DFT results

1. ordered In0.5Ga0.5N (P3m1, #156): PET-MAD-S 1.6 (machine-learned potential) (remark: without LO-TO splitting) highest phonon wavenumber at q = 0 (without LO–TO splitting) 659 cm⁻¹
2. kesterite-type Cu2ZnSnSe4, -3% uniaxial deformation along [001]: PET-OMAD-S (machine-learned potential) cell volume per atom 22.5 A^3/atom; vs expt.: unstrained Cu2ZnSnSe4 (I-42m): volume 22.93 Å³/atom (diffraction)
3. intermetallic CoPd (R-3m, #166), +1% uniaxial deformation along [0001]: GGA-PBEsol a-axis length 2.631 angstrom, length of lattice vector c 12.81 angstrom, ρ 10.72 g/cc, avg. NN distance rNN 2.620 angstrom, min. Pd–1NN distance 2.620 angstrom, first-shell Pd bond distance (max.) 2.631 angstrom
4. MgZnSn2O6 (magnesium zinc tin oxide) (R3, #146): SevenNet-l3i5 (machine-learned potential) (remark: without LO-TO splitting) highest phonon wavenumber at q = 0 (without LO–TO splitting) 597 cm⁻¹
5. Cd4Si3GeN8 (P1, #1): GGA-PBEsol computed min. direct gap 1.941 eV
6. TaWMo2N4 (tantalum tungsten molybdenum nitride) (P3m1, #156): PET-OMat-S (machine-learned potential) stiffness matrix element C44 268.2 GPa, polycrystalline Poisson's ratio ν (Hill average) 0.244, longitudinal acoustic velocity (polycrystalline average) 7.123 km/s, speed of sound (shear waves, polycrystal) 4.145 km/s, Debye temperature (elastic) 629.2 K
7. Ga2AlPAs2 (P3m1, #156), +2.4% uniaxial deformation along [0001]: PBE0@PBE computed min. direct gap 2.085 eV
8. Li3PSeS3 (Cm, #8): MACE-MPA-0+D3(BJ) (machine-learned potential) cell volume per atom 19.2 A^3/atom
9. GeSi2O6 (C222, #21), (001) plane strained biaxially by -1.5%, remaining dimensions unchanged: PET-MAD-S 1.6 (machine-learned potential) total energy per atom referenced to zero strain 5.219 meV per atom, direction-averaged in-plane stress σip (positive for tension) -3.904 GPa
10. rutile GeO2 (P42/mnm, #136): HSE06@PBE computed min. direct gap 2.956 eV; vs expt.: band gap 4.68 eV (rutile, 10 K, optical absorption)
11. B8N7Sb (Fmm2, #42): DFT-LDA cell volume per atom 10.2 A^3/atom
12. Hf2RuVO8 (hafnium ruthenium vanadium oxide) (Cmm2, #35): GGA-PBEsol net magnetization 0.07 μ_B/atom
13. intermetallic MgPd3 (Cmmm, #65): AM05 (remark: doubtful) mean Fermi velocity ⟨vF⟩ 3.861 10⁵ m/s
14. InSb (indium antimonide): DFT-LDA bulk modulus 46 GPa; vs expt.: bulk modulus 46.9 GPa (298 K, from single-crystal elastic constants)
15. CsO (Immm), -1% biaxial strain in the (100) plane: GGA-PBEsol total energy per atom referenced to zero strain 0.960 meV per atom, direction-averaged in-plane stress σip (positive for tension) -0.488 GPa
16. Ge5HfN8 (Pm, #6): vdW-DF-C09 average electron effective mass 0.24 m₀
17. PtNi3SiGe3 (Pm): GGA-PBEsol heat of formation -0.45 eV atom⁻¹
18. Ga2AlN3 (P3m1), +4.5% biaxial strain in the (0001) plane, other dimensions held: HSE06@PBE computed min. direct gap 2.848 eV; vs expt.: Ga2AlN3 (alloy, P63mc): band gap 4.09 eV (film, photoluminescence peak)
19. Li4SnO4 (lithium tin oxide) (P-1, #2): GGA-PBEsol heat of formation -1.90 eV atom⁻¹
20. Sb2Se2Te, free-standing 2D crystal, under an in-plane biaxial strain of +3%: HSE06@PBE computed band gap 0.83 eV
21. CoO (cobalt oxide) (R-3m, #166): DFT-LDA net magnetization 0.00 μ_B/atom
22. SnP2 (P21/m): DFT-LDA Hill shear modulus 23.88 GPa, VRH-averaged elastic modulus E 58.73 GPa
23. LaLuAl2O6 (I-42m), -2% biaxial strain in the (001) plane: PBE+D4 average electron effective mass 0.64 m₀
24. BAl3As4 (Amm2), +1.5% biaxial strain in the (100) plane: GLLB-SC average electron effective mass 0.13 m₀